Simulation summary

We ran DFT-r2SCAN on bcc cobalt and found that its volume per atom is 10.9 A^3/atom. As measured, Co (Fm-3m) has a volume of 11.17 Å³/atom (diffraction).